Relaxed structures from a DFT study of Sc on Sb's site in Sb2Te3 (R-3m)

They can include metastable forms and reference structures, such as a clean host or a free molecule. Learned potentials proposed many of the starting structures, and made any amorphous part.

A periodic cell (Sb19ScTe30), relaxed in r2SCAN+rVV10:
50
Lattice="10.7161 -3.7122 0 -4.2864 2.4748 -10.3073 0 14.8487 0" pbc="T T T"
Te 0.056 2.438 -10.259
Te -2.159 6.191 -10.29
Te 2.14 6.178 -10.299
Te 6.423 6.187 -10.303
Te -0.003 9.897 -10.295
Te 2.158 13.678 -10.283
Te 4.218 2.438 -10.239
Sc 2.138 1.226 -8.519
Sb 6.394 1.219 -8.278
Sb 0.001 4.941 -8.298
Sb 4.264 4.932 -8.306
Sb -2.142 8.657 -8.319
Sb 2.143 8.658 -8.34
Sb 6.436 8.664 -8.328
Sb 0.019 12.387 -8.33
Sb 4.29 12.372 -8.334
Sb -2.115 16.084 -8.335
Te 4.181 0.051 -6.725
Te 2.117 3.603 -6.74
Te 0.07 14.891 -6.745
Te -2.151 3.721 -6.591
Te 6.406 3.728 -6.611
Te -0.013 7.438 -6.62
Te 4.273 7.435 -6.635
Te 6.415 11.146 -6.64
Te -2.151 11.168 -6.626
Te 2.128 11.156 -6.631
Te 6.44 -1.23 -3.741
Te 0.031 2.484 -3.669
Te 4.309 2.486 -3.653
Te 8.59 2.467 -3.674
Te 2.16 6.181 -3.653
Te 6.444 6.163 -3.68
Te 0.011 9.888 -3.664
Te 4.291 9.892 -3.688
Te 8.614 9.907 -3.705
Te 2.16 13.599 -3.694
Sb 8.577 -2.47 -2.017
Sb 2.115 1.25 -1.974
Sb 6.429 1.251 -2
Sb 0.025 5 -1.962
Sb 8.572 4.958 -1.953
Sb 6.446 8.632 -2.035
Sb 0.004 12.385 -1.964
Sb 4.284 12.376 -2.031
Sb 4.271 4.949 -1.909
Sb 2.129 8.675 -1.948
Te 0.001 0.014 -0.013
Te 8.565 7.424 -0.005
Te 2.148 11.157 -0.008

A periodic cell (Sb37ScTe57), relaxed in r2SCAN+rVV10:
95
Lattice="-4.2864 9.8991 -10.3073 -15.0026 3.7122 0 -4.2864 12.3739 10.3073" pbc="T T T"
Te -4.288 9.894 -10.297
Sb -17.144 12.37 -8.315
Sb -12.861 12.374 -8.324
Sb -8.578 12.377 -8.325
Te -4.288 7.421 -6.623
Te -15 11.138 -6.617
Te -10.717 11.134 -6.625
Te -6.435 11.138 -6.621
Te -17.15 14.848 -6.622
Te -12.858 14.845 -6.626
Te -8.569 14.851 -6.609
Te -10.716 6.18 -3.662
Te -6.435 6.191 -3.66
Te -17.143 9.904 -3.663
Te -12.856 9.896 -3.657
Te -8.565 9.888 -3.665
Te -4.287 9.894 -3.672
Te -14.999 13.599 -3.655
Te -10.71 13.604 -3.656
Te -6.419 13.608 -3.662
Te -17.156 17.316 -3.654
Te -12.871 17.31 -3.654
Te -8.578 17.316 -3.661
Sb -12.864 4.945 -1.972
Sb -4.287 4.914 -1.991
Sb -15 8.652 -1.957
Sb -10.718 8.656 -1.954
Sb -6.429 8.658 -1.969
Sb -17.138 12.372 -1.972
Sb -8.599 12.387 -1.992
Sb -19.289 16.084 -1.967
Sb -14.972 16.102 -1.983
Sb -6.432 16.093 -1.953
Sb -12.868 19.807 -1.952
Sb -8.578 19.793 -1.969
Sb -8.579 4.945 -1.949
Sb -12.861 12.356 -1.928
Sb -10.704 16.086 -1.925
Sb -17.158 19.801 -1.949
Te -10.718 3.708 0.011
Te -6.429 3.708 0.006
Te -2.146 3.708 0.007
Te -12.858 7.421 0.008
Te -8.572 7.419 0.016
Te -15.005 11.135 0.01
Te -10.713 11.134 0.01
Te -12.856 14.841 0.018
Te -8.572 14.841 0.01
Te -19.294 18.557 0.015
Te -15.007 18.557 0.017
Te -10.722 18.556 0.016
Te -21.436 22.27 0.013
Te -17.15 22.271 0.01
Te -12.862 22.274 0.016
Te -4.288 7.503 0.068
Te -6.363 11.088 0.073
Te -17.225 14.801 0.074
Sc -4.289 9.894 1.817
Sb -15.009 6.185 1.982
Sb -10.717 6.185 1.984
Sb -6.426 6.202 2
Sb -17.155 9.915 2.001
Sb -12.86 9.896 1.983
Sb -8.555 9.883 2.007
Sb -15.03 13.596 2.007
Sb -10.716 13.604 1.987
Sb -6.414 13.587 2.008
Sb -17.169 17.303 2
Sb -12.873 17.311 1.985
Sb -8.581 17.314 1.981
Sb -19.297 21.027 1.992
Sb -15.008 21.026 1.985
Sb -10.723 21.035 1.99
Te -6.348 8.702 3.585
Te -17.238 12.417 3.584
Te -19.294 15.98 3.584
Te -15.007 8.661 3.679
Te -10.721 8.661 3.684
Te -12.862 12.369 3.685
Te -8.573 12.366 3.699
Te -15.014 16.079 3.698
Te -10.718 16.083 3.686
Te -6.434 16.083 3.684
Te -17.15 19.794 3.686
Te -12.864 19.795 3.687
Te -15.004 11.131 6.65
Te -10.721 11.13 6.649
Te -6.434 11.131 6.646
Te -17.155 14.841 6.636
Te -12.863 14.847 6.647
Te -8.574 14.851 6.65
Te -19.294 18.562 6.649
Sb -15.01 13.608 8.34
Sb -10.735 13.607 8.363
Sb -6.417 13.604 8.362

A periodic cell (Sb19ScTe30), relaxed in HSE06:
50
Lattice="10.7161 -3.7122 0 -4.2864 2.4748 -10.3073 0 14.8487 0" pbc="T T T"
Te -2.153 6.196 -10.301
Te 2.142 6.18 -10.304
Te -0.004 9.894 -10.299
Te 2.16 13.683 -10.275
Te 0.062 2.435 -10.249
Te 4.213 2.44 -10.236
Sc 2.146 1.223 -8.545
Sb 2.138 8.657 -8.351
Sb 6.386 1.216 -8.292
Sb 0.001 4.937 -8.307
Sb 4.265 4.923 -8.312
Sb -2.136 8.655 -8.334
Sb 6.444 8.664 -8.335
Sb 0.021 12.388 -8.338
Sb 4.288 12.38 -8.344
Sb -2.111 16.078 -8.345
Te 4.181 0.049 -6.756
Te 2.113 3.602 -6.791
Te 0.08 14.897 -6.791
Te -0.021 7.44 -6.657
Te 4.274 7.441 -6.684
Te 6.407 11.143 -6.687
Te -2.147 11.159 -6.668
Te 2.132 11.158 -6.672
Te -2.156 3.716 -6.631
Te 6.414 3.723 -6.648
Te 6.445 -1.236 -3.699
Te 4.289 9.897 -3.661
Te 8.6 9.908 -3.654
Te 2.164 13.598 -3.652
Te 0.027 2.475 -3.622
Te 4.316 2.483 -3.608
Te 8.587 2.469 -3.641
Te 2.147 6.185 -3.593
Te 6.448 6.176 -3.64
Te 0.014 9.884 -3.625
Sb 8.572 -2.469 -1.996
Sb 6.431 1.249 -1.99
Sb 2.112 1.253 -1.969
Sb 0.019 5.003 -1.955
Sb 6.436 8.632 -2.025
Sb 0.006 12.385 -1.954
Sb 4.285 12.375 -2.016
Sb 4.274 4.953 -1.896
Sb 8.573 4.96 -1.944
Sb 2.131 8.685 -1.935
Te 0 0.012 -0.016
Te 10.713 3.71 -0.003
Te 8.567 7.426 -0.005
Te 2.144 11.155 -0.008

A periodic cell (Sb19ScTe30), relaxed in DD-RSH-CAM:
50
Lattice="10.7161 -3.7122 0 -4.2864 2.4748 -10.3073 0 14.8487 0" pbc="T T T"
Te -2.155 6.195 -10.297
Te 2.142 6.179 -10.303
Te -0.005 9.896 -10.297
Te 2.161 13.685 -10.273
Te 0.063 2.434 -10.247
Te 4.211 2.44 -10.233
Sc 2.144 1.224 -8.535
Sb 6.387 1.218 -8.283
Sb 0 4.94 -8.299
Sb 4.266 4.926 -8.304
Sb -2.137 8.657 -8.325
Sb 2.137 8.658 -8.343
Sb 6.443 8.663 -8.329
Sb 0.02 12.386 -8.331
Sb 4.287 12.379 -8.337
Sb -2.113 16.08 -8.338
Te 2.11 3.588 -6.766
Te 0.089 14.903 -6.767
Te 4.167 0.058 -6.73
Te 4.273 7.442 -6.651
Te 6.405 11.145 -6.655
Te -2.158 3.717 -6.593
Te 6.413 3.726 -6.613
Te -0.021 7.441 -6.623
Te -2.149 11.16 -6.633
Te 2.131 11.156 -6.638
Te 6.446 -1.235 -3.736
Te 0.029 2.478 -3.653
Te 8.59 2.468 -3.674
Te 6.449 6.172 -3.675
Te 0.016 9.884 -3.656
Te 4.291 9.896 -3.696
Te 8.604 9.907 -3.688
Te 2.165 13.595 -3.686
Te 4.318 2.485 -3.636
Te 2.151 6.185 -3.625
Sb 8.572 -2.469 -2.006
Sb 2.116 1.249 -1.974
Sb 6.433 1.247 -1.996
Sb 0.017 5 -1.961
Sb 8.573 4.958 -1.952
Sb 6.437 8.633 -2.031
Sb 0.006 12.384 -1.963
Sb 4.286 12.374 -2.024
Sb 4.275 4.955 -1.905
Sb 2.134 8.683 -1.944
Te 0 0.012 -0.016
Te 10.712 3.709 -0.001
Te 8.565 7.425 -0.004
Te 2.144 11.155 -0.008
